Calculated properties

Sr2AlTaO6 (P4/mmm), +1% uniaxial strain along [100], other dimensions held
functional: DFT (PBEsol)
calculated band gap: 1.1 eV

Y2ScInN4 (C2/m, #12), +2% biaxial strain in the (100) plane
functional: DFT (PBE)
lattice constant a: 10.94 Å
lattice constant b: 3.450 Å
lattice constant c: 5.989 Å
density: 5.872 g/cm³
mean distance to the nearest neighbour: 2.369 Å
shortest distance from N to its first shell of neighbours: 2.346 Å

Ba2InSbTe5 (Cmc21, #36)
functional: MACE-MPA-0 (machine-learned potential)
bulk modulus: 26 GPa

cubic GaN, +3% uniaxial strain along [111], other dimensions held
functional: DFT (LDA)
energy relative to the unstrained cell: 12.43 meV/atom
uniaxial stress, positive in tension: 11.58 GPa

hexagonal CrSi2
functional: DFT (PBEsol)
lowest optical phonon at the zone centre (negative if imaginary): 205.3 cm⁻¹

Hf2ZrTiO8 (Pm, #6)
functional: DFT (PBEsol)
electron effective mass: 2.95 m_e

Ta2TiW2C5 (C2/m, #12)
functional: PET-OMAD-S (machine-learned potential)
bulk modulus: 310 GPa

Ga2TeSe (P-3m1, #164), +0.75% uniaxial strain along [1-100]
functional: MACE-MPA-0+D3(BJ) (machine-learned potential)
lowest optical phonon at the zone centre (negative if imaginary): 22.52 cm⁻¹

BaScAg2Sb4 (P4mm, #99)
functional: PET-OMAD-S (machine-learned potential)
remark: without LO-TO splitting
highest zone-center phonon: 175 cm-1

GaB5N5Sb (P3m1)
functional: rev-vdW-DF2
volume: 10 Å³/atom

Co2Cu3Al5 (P4/mmm, #123)
functional: DFT (PBE)
largest spin moment on one atom: 0.409 μB

ZrS2 (Fm-3m, #225)
functional: TPSS
remark: doubtful
density of states within about 0.2 eV of the Fermi level: 0.108 states/eV per atom

BaHg2As2 (I4/mmm, #139)
functional: PBE+D3+SOC
remark: doubtful: it includes the strain energy of another functional's geometry
formation energy: -0.4 eV/atom

KBiSn2O6 (Amm2, #38), -2% uniaxial strain along [010]
functional: DFT (PBE)
hole mass (harmonic mean over directions): 1.614 m_e
energy relative to the unstrained cell: 3.342 meV/atom
uniaxial stress, positive in tension: -3.574 GPa

CaF2-type PtAl2
functional: LAK
volume: 17 Å³/atom
experiment: volume 17.20 Å³/atom (diffraction)

ScSbSeTe2, sheet, +4% biaxial strain in its plane
functional: SevenNet-0 (machine-learned potential)
lowest optical phonon at the zone centre (negative if imaginary): 32.92 cm⁻¹